cubic CsGeCl3 [Pm-3m] by r²SCAN+D3(BJ) → theoretical electronic band gap 1.21 eV
fcc Ni by DFT (LDA) → magnetic moment 0.58 μB per atom [observed: saturation moment per atom 0.61 μB (fcc, 298 K)]
AlGaPAs [Cm] by DFT-r2SCAN → theoretical electronic band gap 1.73 eV
Sr2SnRuO6 [I4/m] by DFT-PBEsol (remark: doubtful) → c-axis lattice parameter 8.099 Å, mean distance between the tin site and the 6 closest atoms 2.052 Å
lithium silver fluoride Li2AgF3 [P63/mcm] by DFT-PBE → average electron effective mass 0.69 m_e
alpha-Sn by DFT-r2SCAN → mean atomic volume 35.3 Å³ per atom [observed: volume 34.19 Å³/atom (diffraction)]
AlPO4 [I-4] by r²SCAN+D3(BJ) → theoretical electronic band gap 6.43 eV [observed: AlPO4 (phase not stated): optical gap 8.1 eV]
MoOsSe2Te2 [P2/m] by DFT-PBE → mean atomic volume 22.2 Å³ per atom
cadmium mercury zinc oxide CdHg3Zn2O6 [P3m1], at a pressure of 12 GPa by DFT-r2SCAN → mean atomic volume 13.8 Å³ per atom
Ge4SSe3 [Pm], (001)-plane biaxial strain: -3%, cell clamped out of plane by DFT (LDA) → theoretical electronic band gap 0.00 eV [observed: GeS0.25Se0.75 (alloy, Pnma): band gap 1.27 eV (nanostructure, diffuse reflectance)]
lanthanum cerium oxide LaCeO3 [P3m1], (0001)-plane biaxial strain: +0.8% by DFT-PBEsol → largest local spin magnetic moment μ_spin 0.842 Bohr magnetons, strain energy Es 1.231 meV/atom, mean biaxial stress (tension positive) 1.750 GPa
intermetallic CoNiAu2Sn4 [P2/m] by LAK (remark: doubtful: it includes the strain energy of another functional's geometry) → ΔEf 0.07 eV per atom
zinc gallium selenide ZnGa2Se4 [I-4], same cell size and shape as CdGa2Se4 by DFT (LDA) → hole effective mass (harmonic mean over directions) 0.372 m_e
C15 ZrV2 [Fd-3m] by revPBE → average DOS within approximately ±0.2 eV of the Fermi level 2.083 states/eV per atom
rock-salt GeC [Fm-3m] by GFN1-xTB (tight binding) → longitudinal sound speed in the polycrystalline material 6.942 km s⁻¹, vt (polycrystal) 4.123 km s⁻¹, θD from elastic constants 618.5 K
Pb2CGe [P3m1] by DFT (LDA) (remark: doubtful: it includes the strain energy of another functional's geometry) → ΔEf 1.09 eV per atom